Simulation summary

LDA predicts that the (001) facet of monoclinic CuAu2 intermetallic in C2/c, no. 15 (6.8-Å-thick slab) (remark: doubtful: it includes the strain energy of another functional's geometry) has a surface energy γ of 1.55 J m⁻².
PBEsol gives Fe incorporated on the Cu sublattice in trigonal Al2Cu intermetallic in P-3m1, no. 164 (sublattice concentration 1/9) an electronic DOS in a window of about ±0.4 eV centered on the Fermi energy of 0.339 states/eV per atom, a spin polarization near the Fermi level of -18.81 %, a net magnetic moment of the simulation cell (spin only) of 1.428 μ_B and a largest single-site spin moment (m_max) of 1.506 μ_B.
PBEsol gives tetragonal Ge3CSi12 in I-4m2, no. 119 an electronic DOS in a window of about ±0.4 eV centered on the Fermi energy of 0.104 states/eV per atom and an energy of mixing ΔE_mix (reference states: GeSi3 and CSi3, both in space group P-4m2) of 63.75 meV/atom.
WC predicts that Cd substituting for Al in AlGa3P4 in P-43m (1 in 4) (remark: doubtful: it includes the strain energy of another functional's geometry) has a ΔE_sub of 1.87 eV.
rVV10 predicts that a neutral Mo vacancy defect (site 2 of 2) in monoclinic WMoS2Se2 in Pm, no. 6 (relative to the pure elements, supercell of 24 atoms) has a defect formation enthalpy ΔHf of 4.89 eV.
PBE gives cubic B4P3N in Pm-3m, no. 221 an E_f of 0.90 eV per atom.
HSE03 predicts that a sheet of Zr3Se2S4 has a calculated band-gap energy of 1.40 eV.
LDA gives a neutral Sn-on-Ge antisite defect (site 1 of 2) in orthorhombic SnGe3O8 in Cmmm, no. 65 (relative to the pure elements, supercell of 24 atoms) a defect formation enthalpy ΔHf of 0.73 eV.
PBE gives zinc-blende tin monocarbide a cell volume per atom of 16.9 A^3/atom.
LDA predicts that In substituting for Sn in SnSi2O6 in C2 (1 in 4) has a net magnetic moment of the simulation cell (spin only) of 1 μ_B and a largest single-site spin moment (m_max) of 0.165 μ_B.
LDA predicts that trigonal Al2GaP2As(11-20) in P3m1, no. 156 (3.9-Å-thick slab) has a calculated band-gap energy of 2.02 eV.
revPBE+D3(BJ) gives orthorhombic SiSn(100) in Imm2, no. 44 (4.2 Å slab, dangling bonds saturated with H) a VBM depth below vacuum of 4.80 eV.
PBE predicts that a neutral Ta vacancy defect (site 1 of 3) in orthorhombic tantalum niobium oxide Ta3NbO10 in Amm2, no. 38 (28 atoms/cell) (remark: doubtful) has a largest single-site spin moment (m_max) of 0.592 μ_B.
r2SCAN predicts that a neutral In vacancy defect in rhombohedral InBPSb in R3m, no. 160 (relative to the pure elements, supercell of 28 atoms) has a defect formation enthalpy ΔHf of 2.62 eV.
When GaTe (P63/mmc) is measured, the smallest direct gap is 1.45 eV (film, optical transmission). HSE06@PBE gives a free-standing 2D crystal of ε-gallium(II) telluride (layer count 2) a calculated lowest direct bandgap of 1.818 eV.
PBE gives the (001) surface of NaBiO2 in C2/c (9.6 Å film) a nearest-neighbor distance averaged over all atoms of 2.186 Å, a slab thickness between the outermost nuclei of 7.412 Å and a minimum interatomic distance of 2.051 Å.